[PBEsol] Co3NiSi8 (Pm-3m) (remark: doubtful): average DOS within approximately ±0.4 eV of the Fermi level = 0.289 states/eV per atom
[MACE-MPA-0 (machine-learned potential)] B1 zirconium(III) nitride, (001) surface, 11.5 Å slab: surface energy σ = 1.40 J/m²
[PET-OMAD-S (machine-learned potential)] CsCl-type AgCd, (110) surface, 14.1 Å slab: surface energy σ = 0.86 J/m²
[PBEsol] stannic selenide (Fdd2, no. 43): calculated band gap = 0.99 eV; vs experiment: SnSe2 (P-3m1): band gap = 1.02 eV
[r2SCAN] Ag2Au3In5 (Pm, no. 6): average DOS within approximately ±0.4 eV of the Fermi level = 0.324 states/eV per atom
[vdW-DF2] manganese monoantimonide (P63/mmc, no. 194), (10-10) surface, 6.9 Å slab: magnetic moment = 1.64 μ_B/atom
[HSE06] Mg2SiSe6S (R3), sheet, 2 layers (remark: doubtful: the step to a band edge, which was taken from another method's bands, may not hold here): ionization potential = 5.52 eV
[PBE] iron trigallide (P42/mnm, no. 136), (001) surface, 9.9 Å slab (remark: doubtful): surface energy σ = 1.71 J/m²
[PBE] MnZnTe2 (Pnnm, no. 58), (001) surface, 8.3 Å slab: calculated band gap = 0.00 eV; vs experiment: bulk MnZnTe2 (alloy, F-43m): optical gap = 2.0 eV (UV-vis-NIR absorption edge)
[PET-MAD-S 1.6 (machine-learned potential)] Sc4IrCuAl2 (R-3m, no. 166), neutral aluminum monovacancy (V(Al)), in-plane biaxial strain of +0.5%, (0001) orientation (pseudocubic {111}), 32-atom simulation cell, elemental phases as reference: formation energy = 1.08 eV
[PBEsol] cubic antiperovskite Na3OCl: total (electronic + ionic) dielectric constant = 17.0
[SevenNet-l3i5 (machine-learned potential)] W2MoGe2Si4 (Imm2, no. 44), (010) surface, 19.6 Å slab: surface energy σ = 2.13 J/m²